{"compound": "cuprite (Cu₂O)", "system": "(111) slab, 9.8 Å slab", "method": "PBE+U+D3(BJ)", "electron affinity [eV]": 3.8, "observed": "Cu2O (Pn-3m): electron affinity = 3.1 eV (approximate value)"}
{"compound": "TiO₂-II", "space_group": "Pbcn, no. 60", "system": "vanadium substituting for titanium, 1-in-8 replacement", "method": "HSEsol", "calculated gap between filled and empty levels [eV]": 2.854, "net spin moment of the cell [μB]": 1, "largest spin moment on one atom [μB]": 0.984}
{"compound": "ordered W₀.₅Mo₀.₅S₀.₅Se₁.₅", "space_group": "P3m1, no. 156", "system": "neutral molybdenum-on-sulfur antisite, 24-atom supercell, referenced to the pure elements", "method": "SevenNet-0 (machine-learned potential)", "remark": "doubtful: it includes the strain energy of another functional's geometry", "formation energy [eV]": 4.1}
{"compound": "ordered Zr₀.₇₅Ti₀.₂₅C", "space_group": "Pm3̄m, no. 221", "system": "neutral carbon vacancy (next to 6 Zr), supercell of 32 atoms", "method": "DFT-LDA", "density of states within about 0.4 eV of the Fermi level [states/eV per atom]": 0.216}
{"compound": "Al1 Ru1 W1", "space_group": "P6̄2m, no. 189", "method": "DFT (PBEsol)", "density of states within about 0.4 eV of the Fermi level [states/eV per atom]": 0.729}
{"compound": "(001) Ag1 Cl2 Cs1 surface", "space_group": "Cmcm, no. 63", "system": "11.6 Å slab", "method": "PBE+D4", "electron affinity [eV]": 2.8}
{"compound": "(100) ordered Ga₀.₂Al₀.₈Sb surface", "space_group": "Imm2, no. 44", "system": "8.7 Å slab", "method": "r2SCAN+D4", "remark": "doubtful: it includes the strain energy of another functional's geometry", "surface energy [J/m2]": 0.7}
{"compound": "AgAu3Hg4Te4I4", "space_group": "Pm", "method": "DFT (PBEsol)", "volume [Å³/atom]": 32}
{"compound": "γ-MoC", "space_group": "P-6m2", "system": "(11-20) surface, 5.8 Å film", "method": "DFT (PBE)", "work function [eV]": 4.2, "observed": "MoC (phase not stated): work function = 3.8 eV"}
{"compound": "As1 Br1 Mo1", "system": "selenium substituting for bromine in a sheet, 1-in-12 replacement", "method": "DFT (PBEsol)", "remark": "doubtful", "work function [eV]": 5.8}
{"compound": "C1 N1 Nb1 Ta1", "space_group": "R3m, no. 160", "system": "zirconium substituting for niobium, 1-in-7 replacement", "method": "DFT (PBE)", "remark": "doubtful: it includes the strain energy of another functional's geometry", "substitution energy [eV]": -1.2}
{"compound": "alpha-Ga2O3", "space_group": "R-3c", "system": "(0001) surface, 13.4 Å film", "method": "DFT-LDA", "electron affinity [eV]": 4.4, "observed": "Ga2O3 (C2/m): electron affinity = 4 eV (approximate)"}
{"compound": "Al4Se3S", "space_group": "P3m1", "system": "Fe substituting for Al (site 2 of 4), 1 in 16", "method": "PBE+rVV10L+U", "remark": "doubtful", "net spin moment of the cell [μB]": 4.999}
{"compound": "ordered YTa₀.₅Nb₀.₅O₄", "space_group": "P2, no. 3", "method": "DFT (PBE)", "formation energy [eV/atom]": -3.2}
{"compound": "Hf1 S4 V1", "space_group": "P2/m, no. 10", "method": "PBE+D3(BJ)", "volume [Å³/atom]": 19}
{"compound": "(001) Co1 Ir1 surface", "space_group": "C2/m, no. 12", "system": "8.6 Å slab", "method": "DFT (PBEsol)", "surface energy [J/m2]": 3.4}
{"compound": "ordered CdSe₀.₈Te₀.₂", "space_group": "I4̄m2, no. 119", "method": "MACE-MPA-0 (machine-learned potential)", "remark": "without LO-TO splitting", "highest zone-center phonon [cm-1]": 186}
{"compound": "gaspéite (NiCO₃)", "method": "DFT (PBE)", "remark": "not the ground state", "largest spin moment on one atom [μB]": 1.606, "observed": "ordered moment = 1.9 μB (for Ni, at 4.5 K, by neutron diffraction, on a powder)"}
{"compound": "(110) rocksalt CdO surface", "system": "8.3 Å slab", "method": "WC", "remark": "doubtful", "density of states within about 0.2 eV of the Fermi level [states/eV per atom]": 0.158}
{"compound": "Al1 Ga1 In4 Sb6", "space_group": "Pm, no. 6", "method": "DFT (PBEsol)", "energy of mixing from In2GaSb3 and In2AlSb3 in the Pm structure [meV/atom]": 0.325}
{"compound": "(001) Co5 Pt1 surface", "space_group": "P2/m, no. 10", "system": "12.2 Å slab", "method": "DFT (PBEsol)", "surface energy [J/m2]": 2.7}
{"compound": "Ta3Nb3C2N4", "space_group": "Cm", "method": "r2SCAN meta-GGA", "density of states within about 0.4 eV of the Fermi level [states/eV per atom]": 0.227}
{"compound": "(110) Al1 As1 surface", "system": "4.1 Å slab", "method": "PET-MAD-S 1.6 (machine-learned potential)", "surface energy [J/m2]": 0.7}
{"compound": "ordered Sb₂S₀.₅Te₂.₅", "space_group": "P1, no. 1", "method": "PBE+D3(BJ)", "lattice constant a [Å]": 4.211, "lattice constant b [Å]": 7.273, "lattice constant c [Å]": 10.18}
{"compound": "ordered K₀.₅Na₀.₅SbO₃", "space_group": "R3, no. 146", "method": "PBE+D3(BJ)", "calculated widest gap near the Fermi level [eV]": 2.533, "calculated gap between filled and empty levels [eV]": 2.533}
{"compound": "(110) I3 Pb1 Tl1 surface", "space_group": "Cmcm, no. 63", "system": "8.7 Å slab", "method": "DFT (PBEsol)", "electron affinity [eV]": 3.5}
{"compound": "(101̄0) Fe2 Ni1 surface", "space_group": "P3̄m1, no. 164", "system": "10.5 Å slab", "method": "PET-OMat-S (machine-learned potential)", "surface energy [J/m2]": 2.2}
{"compound": "Hf1 S1 Se1", "space_group": "P3̄m1, no. 164", "system": "two-dimensional crystal, 4-layer-thick film", "method": "PBE+D3(BJ)", "cleavage energy [J/m2]": 0.4}
{"compound": "HfTiO4", "space_group": "P21", "method": "DFT (PBE)", "remark": "doubtful: it includes the strain energy of another functional's geometry", "formation energy [eV/atom]": -3.3, "observed": "HfTiO4 (orthorhombic alpha-PbO2 type, disordered, Pbcn): formation enthalpy = -2034 kJ/mol (powder, 298 K, oxide-melt solution calorimetry with tabulated oxide enthalpies)"}
{"compound": "(100) C1 Si1 surface", "space_group": "C2/m, no. 12", "system": "14.9 Å slab", "method": "DFT-LDA", "ionization potential [eV]": 4.4, "observed": "C1 Si1 (phase not stated): ionisation energy = 6.46 eV (p-type; sum of electron affinity and band gap)"}
{"compound": "Al7 Au3 Lu1", "space_group": "R3̄c, no. 167", "method": "DFT (PBE)", "density of states within about 0.4 eV of the Fermi level [states/eV per atom]": 0.194}
{"compound": "orthorhombic GeS", "space_group": "Pnma", "system": "sheet, 1 layer", "method": "rev-vdW-DF2", "remark": "doubtful", "cleavage energy [J/m2]": 0.5}